Simulation summary

Q: What does PBE+D3(BJ) give for WTaS2Te2 (space group P3m1)?
A: The E$_{f}$ is -0.58 eV/atom.

Task: estimate the revTPSS result for Cd1 Se2 Sn1 (space group No. 187).
Answer: theoretical bandgap 0.00 eV

Task: estimate the r2SCAN result for ordered Cs$_{0.5}$Li$_{1.5}$S (space group No. 164) (ε$_{biax}$ = -2% in the (0001) plane) (remark: doubtful).
Answer: c lattice constant 6.598 Å

Q: What does PET-OMAD-S (machine-learned potential) give for CsSnBrI2 perovskite (space group P4/mmm) (+0.75% biaxial strain in the (001) plane)?
A: The cell volume per atom is 43.8 A^3/atom.

Task: estimate the LDA result for Ge7Si (space group Pmm2).
Answer: lowest ω$_{opt}$(Γ) (< 0 if imaginary) 76.95 cm⁻¹

Task: estimate the PBE result for titanium nitride.
Answer: single-crystal elastic constant C44 163.0 GPa, Poisson's ratio from the Hill-averaged bulk and shear moduli 0.228, polycrystalline longitudinal sound velocity 9.936 km s⁻¹, transverse elastic wave velocity in the polycrystal 5.900 km s⁻¹ and elastic Debye temperature θ$_{D}$ 914.7 K
As measured, it has a C44 of 163 GPa (cubic), a Poisson's ratio of 0.19 (polycrystal, 298 K), a longitudinal speed of sound of 9.4 km/s (Brillouin scattering), a transverse speed of sound of 5.72 km/s (Brillouin scattering) and a Debye temperature of 636 K (B1, calorimetric, computed per mole of metal atoms only, low-temperature specific heat).

Task: estimate the r2SCAN result for Al2 Ca1 O6 Zr1 (space group No. 155) (remark: doubtful).
Answer: CBM effective mass 1.40 m_e

Q: What does PBEsol give for Cs2LiScCl6 (space group R-3m) (+3.6% biaxial strain in the (10-10) plane)?
A: The cell volume per atom is 28.0 A^3/atom.
Experiment gives unstrained Cs2LiScCl6 (R-3m) a volume of 27.66 Å³/atom (diffraction).

Q: What does PBE+D3(BJ) give for Y2Se3 (space group R-3m) (on the lattice of Bi2Se3)?
A: The average nearest-neighbor distance is 2.804 Å and the mean distance d$_{avg}$ of the 6 nearest atoms from the Y site is 2.885 Å.

Q: What does r²SCAN+D3(BJ) give for rock salt cadmium oxide?
A: The cell volume per atom is 13.0 A^3/atom.
Experiment gives it a volume of 12.94 Å³/atom (diffraction).

Q: What does LDA give for a 2D slab of In2 S1 Se1 Te1 (remark: doubtful)?
A: The vacuum work function is 5.86 eV.

Q: What does PET-OMat-S+D3(BJ) (machine-learned potential) give for N5 Sc3 Y2 (space group No. 139)?
A: The single-crystal elastic constant C44 is 139.2 GPa.

Task: estimate the LDA result for bismuth tellurochloride (space group No. 186) (ε$_{biax}$ = +0.8% in the (0001) plane).
Answer: theoretical bandgap 1.01 eV
As measured, BiTeCl (P63mc) has a band gap of 0.77 eV (an absorption edge that doping may raise slightly, at 5 K, by infrared transmission, on thin flakes).

Q: What does PBEsol give for SrCaHf2O6 (space group P4/mmm)?
A: The theoretical bandgap is 3.70 eV.

Task: estimate the MACE-MPA-0 (machine-learned potential) result for As5 Bi3 (space group No. 160) (remark: doubtful: it relaxed to a cell whose proportions differ from the given one's by over 8%).
Answer: lowest ω$_{opt}$(Γ) (< 0 if imaginary) 40.12 cm⁻¹

Task: estimate the PBEsol result for smithsonite (zinc carbonate) (+1.6% biaxial (0001) strain at constant perpendicular cell length).
Answer: lowest ω$_{opt}$(Γ) (< 0 if imaginary) 138.5 cm⁻¹, mean electronic dielectric constant ε$_{∞}$ 3.512, directionally averaged long-wavelength refractive index 1.874 and optical birefringence (extraordinary minus ordinary) -0.264
Experimentally, unstrained ZnCO3 (R-3c) has a refractive index of 1.7. Experimentally, unstrained ZnCO3 (smithsonite, R-3c) has a size of the birefringence of 0.228 (at 589 nm).

Q: What does PET-MAD-S 1.6 (machine-learned potential) give for YSc3AlN5 (space group R3m)?
A: The lowest ω$_{opt}$(Γ) (< 0 if imaginary) is 111.0 cm⁻¹.

Task: estimate the PBE result for Sn4S2SeTe (space group C2/m) (+1% biaxial strain in the (100) plane, other dimensions held).
Answer: energy difference ΔE with respect to the unstrained lattice 1.832 meV per atom and mean in-plane normal stress in the tension-positive convention 1.033 GPa

Q: What does PBE give for O4 Pt1 W1 (space group No. 13)?
A: The mass per unit volume is 10.11 g/cm³, the average nearest-neighbor distance is 1.919 Å, the unit-cell edge length a is 4.768 Å, the lattice parameter b is 6.051 Å, the c lattice constant is 5.050 Å and the ∠(a, c) of the conventional cell is 92.81 °.

Task: estimate the rev-vdW-DF2 result for ordered WS$_{0.5}$Se$_{1.5}$ (space group No. 156) (ε$_{biax}$ = -3.6% in the (0001) plane).
Answer: cell volume per atom 18.8 A^3/atom

Task: estimate the PBE0@PBE result for GeSi7C8 (space group P3m1).
Answer: theoretical bandgap 3.55 eV

Task: estimate the PBE result for ordered AlSe$_{0.5}$S$_{0.5}$ (space group No. 31).
Answer: transverse elastic wave velocity in the polycrystal 2.572 km s⁻¹ and elastic Debye temperature θ$_{D}$ 290.2 K

Task: estimate the r2SCAN result for Ba1 Ge1 Hg1 Se4 (space group No. 40) (under +3.6% shear between [001] and [010]).
Answer: theoretical bandgap 1.63 eV
Experimentally, unstrained Ba1 Ge1 Hg1 Se4 (orthorhombic, Ama2) has a band gap of 2.49 eV.

Task: estimate the MACE-MPA-0 (machine-learned potential) result for ordered Si$_{0.5}$Ge$_{0.5}$ (space group No. 45) (ε$_{biax}$ = +1.2% in the (001) plane).
Answer: energy difference ΔE with respect to the unstrained lattice 2.401 meV per atom and mean in-plane normal stress in the tension-positive convention 1.596 GPa

Task: estimate the PBEsol result for C2 Ga1 Nb1 (space group No. 186).
Answer: E$_{f}$ 0.32 eV/atom

Q: What does r2SCAN give for Co1 Cu2 Sn1 (space group No. 187) (remark: not the ground state; doubtful: the run may have ended in a false, metastable or unconverged electronic or spin state)?
A: The E$_{f}$ is 0.43 eV/atom.

Task: estimate the PBE0@PBE result for ilmenite sodium antimonate (space group No. 148).
Answer: theoretical bandgap 4.96 eV
Measurements on NaSbO3 (R-3) find a band gap of 3.6 eV (ilmenite).

Task: estimate the PET-OMat-S (machine-learned potential) result for LaInSb (space group I41md).
Answer: cell volume per atom 31.6 A^3/atom

Q: What does HSE06 give for Al4PAs2Sb (space group Cm)?
A: The theoretical bandgap is 1.55 eV.

Task: estimate the PBEsol result for ordered Sn$_{0.5}$Ge$_{0.25}$Si$_{0.25}$ (space group No. 25).
Answer: unit-cell edge length a 4.229 Å, lattice parameter b 4.284 Å, c lattice constant 6.090 Å, mass per unit volume 5.089 g/cm³ and average nearest-neighbor distance 2.551 Å

Q: What does PBE give for PdPtSi2 (space group Pmc21) (on the lattice of PdNiSi2)?
A: The electronic DOS in a window of about ±0.2 eV centered on the Fermi energy is 0.230 states/eV per atom.

Q: What does PET-OMAD-S (machine-learned potential) give for Ge1 Pb1 Si14 (space group No. 111)?
A: The cell volume per atom is 21.1 A^3/atom.